DFT results

compound; symmetry; case; functional; result; experiment
Nb2V2CN3; Imm2; neutral Vac_N center (next to 3 Nb and 3 V), vs. pure elements, 32 atoms/cell; SevenNet-0 (machine-learned potential); formation energy 2.16 eV; -
sphalerite zinc telluride (1 1 0) surface; -; film thickness 6.4 Å; GGA-PBEsol; calculated band gap 1.44 eV; bulk ZnTe (zinc blende, F-43m): band gap 2.25 eV
silica (0 1 0) surface; Cc; film thickness 4.4 Å; HSE06@PBE; calculated smallest direct gap 7.402 eV; bulk SiO2 (P42/mnm): optical gap 8.75 eV (single crystal, 290 K, optical absorption threshold)
α-Ti; P63/mmc; (11-20) surface, 10.3 Å film; AM05; work function 3.18 eV; Ti (P63/mmc): work function 4.33 eV (clean surface in vacuum)
2H delafossite AuAlO2 (10-10) surface; -; film thickness 10.2 Å; GGA-PBE; surface energy 0.83 J/m2; -
RuCuAl4; I422; -; GGA-PBEsol; density of states within about 0.2 eV of the Fermi level 0.511 states/eV per atom; -
In2GaSb3; P3m1; neutral Sb vacancy (next to 1 Ga and 3 In), 24-atom cell; vdW-DF-C09; density of states within about 0.4 eV of the Fermi level 0.147 states/eV per atom; -
2H-aluminum phosphide (10-10) surface; -; film thickness 6.7 Å; r²SCAN+rVV10; surface energy 1.01 J/m2; -